Calculated properties

WC gives SrB$_2$MnO$_6$ in R-3 (magnetic ordering: UUD) a maximum local spin moment of 2.424 μB and an energy relative to the ferromagnetically initialized state of 5.664 meV per Mn atom. r²SCAN+rVV10 gives C$_4$H$_8$Cl$_2$N$_8$Zn in P2$_1$/c (1.5 GPa) a hole effective mass (harmonic mean over directions) of 6.454 m0. HSE06@PBE predicts that WSSe in Pm has a calculated minimum direct band gap of 1.695 eV. Experiment gives WSSe (alloy, P63/mmc) an optical gap of 1.77 eV (1 layer, micro-photoluminescence peak). TM gives CoNiAgAl$_3$ in I4/mmm (I4/mmm ordering, 80% unlike pairs) (remark: doubtful: it includes the strain energy of another functional's geometry) a heat of formation of -0.41 eV atom⁻¹. rev-vdW-DF2 gives ZrPtS$_3$Se in Pm an absorption edge at α = 10 μm⁻¹ of 1.329 eV, a R(589 nm) of 42.73 %, an index of refraction n for 589 nm light of 3.671, an optical constant k at λ = 589 nm of 1.955, an index of refraction n for 193 nm light of 1.636 and an optical constant k at λ = 193 nm of 1.728. r²SCAN+D3(BJ)-ATM gives CS$_{14}$ in R-3m (6 GPa) a calculated energy gap of 2.35 eV. HSE06 predicts that In$_2$GaBN$_4$ in Amm2 has a calculated energy gap of 1.36 eV. PET-OMat-S (machine-learned potential) predicts that BaLaFe2O6 in P4/mmm has a Hill shear modulus of 80.16 GPa, an E$_{Hill}$ of 202.6 GPa, an elastic stiffness constant C$_{11}$ of 219.3 GPa, an elastic stiffness constant C$_{12}$ of 108.3 GPa, an elastic stiffness constant C$_{13}$ of 98.08 GPa and an elastic stiffness constant C$_{33}$ of 237.2 GPa. HSE06 predicts that Sr$_5$BiPO$_2$ in Cm (lattice fixed to that of Ba$_5$BiPO$_2$) has a calculated energy gap of 1.18 eV. PBEsol gives potassium hexabromotitanate in I4/m a Debye temperature from elastic constants of 124.5 K. rev-vdW-DF2 predicts that LaLuCl$_2$Br$_4$ in C2 has a heat of formation of -2.25 eV atom⁻¹. HSE06 gives Zr2Ru3Ni in R-3m a DOS within ~0.2 eV of E$_F$ of 0.685 states/eV per atom. PBEsol gives Li$_4$Ag$_3$ in I4/mmm a cell volume per atom of 15.3 A^3/atom. r2SCAN predicts that LaMnGe in P4/nmm (+2% strain along [001], no Poisson relaxation) (remark: doubtful: it relaxed to a cell whose proportions differ from the given one's by over 8%) has a DOS within ~0.2 eV of E$_F$ of 0.497 states/eV per atom, a spin polarisation of the electronic states near the Fermi level of -62.25 %, a maximum local spin moment of 4.089 μB, an orbital magnetic moment of the most magnetic element of 0.006 μB, a strain energy of 2.104 meV atom⁻¹ and a longitudinal stress in uniaxial tension (+) or compression (−) of 1.403 GPa. As measured, unstrained LaMnGe (P4/nmm) has an ordered moment of 3.58 μB (for Mn, 2 K, neutron powder diffraction). r2SCAN predicts that Ti$_2$Cr$_2$CN$_3$ in Cmm2 has a heat of formation of -1.18 eV atom⁻¹. AM05 predicts that MgIr$_2$Sn$_2$ in P4/nmm has a cell volume per atom of 20.0 A^3/atom. mBEEF predicts that PuF3 in P63/mmc has a net spin moment of 1.25 μ_B/atom. PBEsol+SOC predicts that ordered Sr$_{0.5}$Ca$_{0.5}$Pt$_2$Sb$_2$ in P4mm has a DOS within ~0.2 eV of E$_F$ of 0.500 states/eV per atom. M06-SX gives Sn3S3Se2Te in P3m1 (+1.6% biaxial strain in the (0001) plane) a calculated energy gap of 0.00 eV. rigid-ion Morse (force field) gives rock-salt CaO in Fm-3m a bulk modulus B of 120 GPa. In experiments on it, the bulk modulus is 112 GPa (298 K, isothermal). PET-OMat-S (machine-learned potential) predicts that CoCuAs in F-43m has a bulk modulus B of 118 GPa. PBEsol+DMFT gives NbMoWReSe8 in Pmm2 (+1.5% biaxial strain in the (010) plane, other dimensions held) a largest paramagnetic-state d-shell local moment at long times of 0.164 μB, a largest equal-time local magnetic moment of any d shell of 1.771 μB and an effective mass enhancement of 1.054. HSE06 gives Ti2RuNiBi2 in I-42d (+1.6% biaxial strain in the (001) plane) a cell volume per atom of 19.4 A^3/atom. PET-MAD-S 1.6 (machine-learned potential) predicts that ScRhIn$_5$ in P4/mmm has a bulk modulus B of 71 GPa.